Calculated properties

We ran GGA-PBEsol on ceria (cerium dioxide) (space group No. 225) and found that its lowest optical phonon frequency at Γ (imaginary shown as negative) is 279.8 cm^-1, its one-third of the trace of the high-frequency dielectric tensor is 7.819, its direction-averaged n(0) is 2.796 and its birefringence (ne − no) is 0.000. When it is measured, the electronic permittivity is 5.31 (single crystal, transmissivity and reflectivity) and the refractive index is 2.18 (at 550 nm).
We ran GGA-PBEsol on a freestanding sheet of GeSnTe4 and found that its lowest optical phonon frequency at Γ (imaginary shown as negative) is 27.79 cm^-1.
When orthorhombic HgCdSSe (space group No. 25) (lattice parameters set to HgZnSSe values) is calculated with GGA-PBEsol, the lowest optical phonon frequency at Γ (imaginary shown as negative) is -33.41 cm^-1.
When tetragonal Ga3AlAs4 (space group No. 115) (biaxial ε∥ = +1%, (001) plane) is calculated with PET-OMat-S (machine-learned potential), the lowest optical phonon frequency at Γ (imaginary shown as negative) is 65.86 cm^-1.